Computed values

* rhombohedral Mg1 Pt3 (#166): r2SCAN+rVV10 net magnetic moment μ 0.00 μB per atom
* trigonal Ni1 Pd1 Sb2 (#164), (10-10)-oriented surface, no spin: r2SCAN+rVV10 surface energy σ 1.05 J/m^2
* trigonal Bi8 Mo7 S12 Se14 (#143): G0W0 with spin-orbit coupling calculated band gap E_g 0.25 eV
* tetragonal Co3 Ga4 La1 (#123): r2SCAN calculated band gap E_g 0.00 eV
* rhombohedral Sc2 Se1 Te1 (#160): r2SCAN net magnetic moment μ 0.00 μB per atom
* NaCl-type yttrium monotelluride: r2SCAN V/N 29.3 Å^3/atom [experimental value: volume 28.30 Å³/atom (diffraction)]
* hexagonal Si6 Ti7 Zr3 (#189): r2SCAN shear modulus 99 GPa, elastic modulus 240 GPa
* monoclinic Ga1 Ge2 Ir2 Pd1 Te3 (#14): r2SCAN+rVV10 mass per unit volume 9.91 g/cc, cohesive energy 4.68 eV/atom
* Ca9Bi2Te6 (P21/c): r2SCAN+rVV10 V/N 33.2 Å^3/atom
* rhombohedral O8 P1 Pb3 V1 (#146), no spin: r2SCAN+rVV10 mass per unit volume 7.50 g/cc, cohesive energy 5.20 eV/atom
* orthorhombic Hf3 Hg2 Os1 Re1 (#63): r2SCAN E_hull (compound itself excluded from the hull) 55 meV atom⁻¹, N(E_F) 0.48 per eV per atom
* tetragonal Al3 Rb1 Sb2 Te2 (#119): r2SCAN+rVV10 mass per unit volume 4.33 g/cc, E_hull (compound itself excluded from the hull) 32 meV atom⁻¹, cohesive energy 3.39 eV/atom
* tetragonal Ba1 Ga2 Te4 (#97): HSE06 calculated min. direct gap 1.54 eV
* Hg2Ga2S5 (C2): r2SCAN V/N 23.6 Å^3/atom
* triclinic Cd15 Na2 O32 Si8 (#2), neutral Cd vacancy (V(Cd)): r2SCAN (remark: unsure) total magnetic moment change ΔM upon vacancy formation 0.00 μB
* monoclinic Co2 Ga4 Ge1 Zn1 (#6), (1 1 1)-oriented surface: RPBE adsorption energy of atomic hydrogen at the GGA-RPBE level -0.24 eV
* tetragonal Be8 Ge15 N32 Ti1 Zn8 (#81), (1 1 1)-oriented surface: r2SCAN (remark: may be polar) surface energy σ 2.53 J/m^2
* tetragonal Be1 Cu2 Si1 Te4 (#121), interstitial H (H(i)): r2SCAN, against HSE06's band edges position of the defect's donor level below E_CBM 0.63 eV, acceptor ionisation energy (E_A − E_V) 0.17 eV, depth of the defect's deepest level from the nearer band edge 0.17 eV, formation energy of H_i⁺ at the VBM 1.64 eV
* rhombohedral Bi6 In1 Mg8 (#148), (0001)-oriented surface: r2SCAN+rVV10 surface energy σ 0.40 J/m^2
* orthorhombic Au2 Cu6 Pd4 Y1 (#71): r2SCAN mass per unit volume 11.27 g/cc, E_hull (compound itself excluded from the hull) 18 meV atom⁻¹, cohesive energy 4.22 eV/atom, N(E_F) 0.34 per eV per atom
* tetragonal neodymium oxychloride (NdOCl) (#129): r2SCAN+rVV10 (remark: 4f moments left out) net magnetic moment μ 0.00 μB per atom
* Tm3Pt3Ga8 (Immm), (031) surface: r2SCAN vacuum work function 3.94 eV
* rhombohedral Ba4 O6 Tc1 (#167), (11-20)-oriented surface, slab: large: the study of adsorption in HSE06 (starting from r2SCAN's structures) DFT-HSE06 adsorption energy of atomic hydrogen 0.08 eV
* marcasite-type ruthenium diantimonide: r2SCAN+rVV10 bulk modulus 131 GPa